Calculated properties

When Mn3P in I-4 (+1.6% uniaxial strain along [001]) is calculated with BEEF-vdW (remark: doubtful: the run may have ended in a false, metastable or unconverged electronic or spin state), the net magnetization is 0.14 μ_B/atom.
We ran DFT-PBEsol on Cs2Hg2Br2I3Cl in Pm (+0.8% uniaxial strain along [001]) and found that its strain energy per atom is 0.008 meV per atom and its uniaxial tensile stress (negative in compression) is 0.035 GPa.
We ran DFT-PBEsol on orthorhombic In₂ZnN in Cmcm ([100] axis strained uniaxially by -1.5%) and found that its V/N is 16.5 Å3/atom.
We ran DFT-PBEsol on Sr4Te3 in R-3m and found that its formation enthalpy is -1.45 eV per atom.
When cubic Ba₃BiO in Pm-3m (+2% biaxial (111) strain at constant perpendicular cell length) is calculated with PET-OMat-S (machine-learned potential), the strain energy per atom is 6.295 meV per atom and the half-trace of the in-plane stress tensor (compression negative) is 1.441 GPa.
When trigonal BaIrRhO₆ in P-31m is calculated with DFT-PBEsol, the net magnetization is 0.01 μ_B/atom.
We ran rev-vdW-DF2 on trigonal Hf₃S₄SeTe in P3m1 (-0.8% (0001) biaxial strain) and found that its calculated band gap Eg is 0.00 eV.
When orthorhombic FeWO₄Cl in Pmmn (AFM ↑↑↓↓) is calculated with rev-vdW-DF2, the net magnetization is 0.00 μ_B/atom.
When tetragonal La₂Ru₃CoPb₄ in P-4m2 is calculated with DFT-r2SCAN, the density is 10.46 g/cm³, the average nearest-neighbour interatomic distance is 2.799 Å, the unit-cell edge length a is 4.565 Å, the length of lattice vector c is 11.19 Å and the mean bond length between the Pb site and its 5 nearest neighbours is 2.700 Å.
When rhombohedral cadmium metastannate is calculated with DFT (LDA), the calculated band gap Eg is 1.08 eV. Measurements on it find a band gap of 3.07 eV (ilmenite).
When rhombohedral Sr₂SbI in R-3m is calculated with PET-OMat-S (machine-learned potential), the B0 is 21 GPa.
When tetragonal Re₃Pt₁₂Cu in P4/mmm is calculated with DFT-PBEsol, the B0 is 299 GPa.
We ran r2SCAN+rVV10 on tetragonal Ag₈Ge in I4/mmm (cell parameters taken from Pd₈Ge) and found that its average DOS within approximately ±0.2 eV of the Fermi level is 0.221 states/eV per atom.
When trigonal Pu₂O₂Te in P-3m1 is calculated with HSE12s (remark: doubtful), the calculated band gap Eg is 0.00 eV. In experiments on Pu2O2Te (I4/mmm), the band gap is 0.65 eV (resistivity against temperature).
We ran vdW-DF-cx on TiBi in P213 (remark: doubtful: it includes the strain energy of another functional's geometry) and found that its formation enthalpy is -0.22 eV per atom.
We ran DFT-HSE06 on monoclinic SrAg₂Se₂ in C2/c and found that its calculated band gap Eg is 1.30 eV.
When tetragonal DySnO in P4/nmm is calculated with DFT-r2SCAN (remark: not the ground state), the net magnetization is 1.64 μ_B/atom.
We ran MACE-MPA-0 (machine-learned potential) on tetragonal Fe₄Ni₅ in I4/mmm (remark: doubtful: the cell is unstable against strain in DFT) and found that its elastic stiffness coefficient c44 is 117.4 GPa, its Poisson's ratio νH in the Hill approximation is 0.312, its vL (polycrystal) is 5.841 km s⁻¹, its polycrystalline transverse sound velocity is 3.053 km s⁻¹ and its Debye temperature from elastic wave velocities is 451.4 K.
When rhombohedral TiGaH₆ in R-3m is calculated with SevenNet-0 (machine-learned potential), the V/N is 5.9 Å3/atom.
When monoclinic Zr₂TiPd₂Ni₂As₄ in Pm (-3% (001) biaxial strain) is calculated with DFT-r2SCAN, the unit-cell edge length a is 6.266 Å, the lattice constant b is 3.722 Å, the length of lattice vector c is 7.566 Å, the density is 8.096 g/cm³, the average nearest-neighbour interatomic distance is 2.458 Å and the smallest first-neighbour distance of nickel is 2.334 Å.
When tetragonal Nb₄Si₃ in I4/mmm is calculated with DFT-r2SCAN, the calculated band gap Eg is 0.00 eV.
We ran DFT-HSE06 on Hg2Cd3Se5 in R3m and found that its calculated band gap Eg is 0.58 eV.
We ran DFT-r2SCAN on rhombohedral LiSc₂BiO₆ in R3 (-2.25% (0001) biaxial strain) and found that its hole conductivity effective mass (directional harmonic mean) is 1.890 m0, its strain energy per atom is 10.55 meV per atom and its half-trace of the in-plane stress tensor (compression negative) is -6.454 GPa.
We ran DFT-HSE06 on trigonal Sc₂CuGa₃ in P3m1 and found that its formation enthalpy is -0.63 eV per atom.